| compound | space group | system | lab value | functional | remark | result |
|---|---|---|---|---|---|---|
| MoN2Zn | P6_3/mmc | - | - | GLLB-SC | - | directionally averaged hole effective mass (harmonic mean) 0.759 m_e |
| CrB-type niobium monoboride | Cmcm | +1.5% biaxial strain in the (010) plane | - | PBEsol | without LO-TO splitting | maximum zone-center phonon frequency (no LO-TO splitting) 563 cm-1 |
| MgPbZnSnTe4 | P2/m | - | - | HSE06 | - | calculated energy band gap 0.00 eV |
| CdS4TeZn4 | R3m | - | - | PBEsol | - | atomic volume 21.9 Å³ per atom |
| CdHg2Mn2O5 | R3m | - | - | PBEsol+DMFT | - | largest paramagnetic-state d-shell local moment at long times 4.796 Bohr magnetons; largest instantaneous d-shell moment m_inst 4.816 Bohr magnetons |
| CsCl-type LiHg | Pm-3m | - | - | PET-OMAD-S (machine-learned potential) | - | B0 38 GPa |
| B3InP3Sb | R3m | - | - | PBEsol | - | θD^el 429.0 K |
| BiSb2ScSe2Te4 | Pm | - | - | rVV10 | doubtful | directionally averaged hole effective mass (harmonic mean) 0.201 m_e |
| Ti5V | P-62m | - | - | optB88-vdW | - | DOS near EF (about ±0.2 eV) 1.580 states/eV per atom |
| tungsten mononitride | P6_3mc | - | - | HISS+SOC | - | calculated energy band gap 0.00 eV |
| CaSSeZn | Pmm2 | - | - | LDA | without LO-TO splitting | maximum zone-center phonon frequency (no LO-TO splitting) 292 cm-1 |
| AuZn5 | P-62m | at 7.5 GPa | - | r2SCAN | - | lattice parameter along the a axis 4.693 angstrom; c 4.306 angstrom; density 10.59 g cm⁻³; avg. NN distance rNN 2.654 angstrom; minimum first-shell distance around Au 2.690 angstrom; maximum distance from Au to its first-shell neighbors 2.710 angstrom |
| rutile GeO2 | P42/mnm | +3.6% shear strain between [001] and [100] | unstrained GeO2 (rutile-type, P42/mnm): highest zone-centre phonon = 873 cm⁻¹ (300 K, micro-Raman spectroscopy) | PBEsol | without LO-TO splitting | maximum zone-center phonon frequency (no LO-TO splitting) 818 cm-1 |
| BaMoO6SrZn | F-43m | - | - | PBEsol | without LO-TO splitting | maximum zone-center phonon frequency (no LO-TO splitting) 802 cm-1 |
| MgCd2Zn2O5 | R3m | -2% biaxial strain in the (10-10) plane | - | HSE06 | - | atomic volume 13.3 Å³ per atom |
| zirconium monogermanide | P6_3/mmc | - | - | HSE06 | doubtful: it includes the strain energy of another functional's geometry | formation energy from the elements -0.67 eV atom⁻¹ |